DFT results

crystal  symmetry  system  theory  remark  volume [Å³/atom]  lab value
BaSrIn  F-43m  -  DFT (PBEsol)  -  45.0  -
ordered Sn0.25Ge0.75S2  P1  -  DFT (PBEsol)  -  25.0  -
YZrP  Fmmm  -  DFT (PBEsol)  -  20.1  -
CaCu2O3  Pmmn  -  HISS  -  12.2  -
Zr3VIn2C2  P3m1  -  TM  -  16.8  -
Hg4ZnSe2Te3  R3m  -3% equibiaxial strain in (11-20)  Stillinger-Weber (force field)  -  29.2  -
YAuGa  P63/mmc  -  BEEF-vdW  -  21.3  -
stannite-type Cu2CdSnSe4  -  -  DFT-LDA  -  23.2  volume 24.26 Å³/atom (diffraction)
Sr3CaAu  Pm-3m  -  DFT (PBEsol)  -  44.2  -
La3YO  Pm-3m  pressurized to 2 GPa  r2SCAN+SOC  -  27.0  -
AgPb2Br5  C2/c  pressurized to 0.5 GPa  r2SCAN meta-GGA  -  29.3  AgPb2Br5 (C2/c) at ambient pressure: volume 29.22 Å³/atom (diffraction)
AlB4N3P2  Imm2  -  PET-MAD-S 1.6 (machine-learned potential)  -  9.4  -
tetragonal Heusler Rh2FeSb  -  -  DFT (PBEsol)  -  14.5  -
Cu2CdSiSeTe3  Cm  -  SevenNet-l3i5 (machine-learned potential)  -  27.2  -
Cd4HgSSeTe3  Cm  -  Stillinger-Weber (force field)  -  30.6  -
NiAl  Pmmn  -  OFR2  -  12.1  NiAl (Pm-3m): volume 11.96 Å³/atom (diffraction)
Na2CdSnTe4  I-4  -  r2SCAN meta-GGA  -  38.4  -
Sc4Al3N7  R3m  -  PET-OMat-S (machine-learned potential)  -  10.2  -
Mg6Bi2N  Fm-3m  -  HSE06 hybrid DFT  -  20.5  -
RbCsS  F-43m  -  DFT-LDA  -  38.1  -
Mn2FeSn3  Cmmm  -  SevenNet-0 (machine-learned potential)  -  18.8  -
CdMnSe2  Pmm2  -  MACE-MPA-0 (machine-learned potential)  not the ground state  28.2  -
NaLi2Ac3Sb3H3  R3  -  DFT (PBEsol)  -  21.1  -
Ga2AlAs3  P-3m1  -  r2SCAN meta-GGA  -  18.7  -
Ru3Pt2Ni  P4/mmm  -  MACE-MPA-0 (machine-learned potential)  -  14.0  -
TaWMo2N4  P-3m1  -  SevenNet-0 (machine-learned potential)  -  10.5  -
SrZn2P2  I4/mmm  -  HSE06 hybrid DFT  -  20.2  -
NbW2Mo9  Immm  +0.75% equibiaxial strain in (010)  r2SCAN+SOC  -  16.0  -
CaMgC3  Pmn21  -  DFT (PBEsol)  -  14.4  -
KRb2Cu3AsP  R3m  -  HSE06 hybrid DFT  -  26.8  -
L21 MnCo2Si  -  -1% equibiaxial strain in (001)  DFT (PBEsol)  -  10.7  unstrained MnCo2Si (Fm-3m): volume 11.09 Å³/atom (diffraction)
AgTlSTe  I212121  -  DFT (PBEsol)  -  29.1  -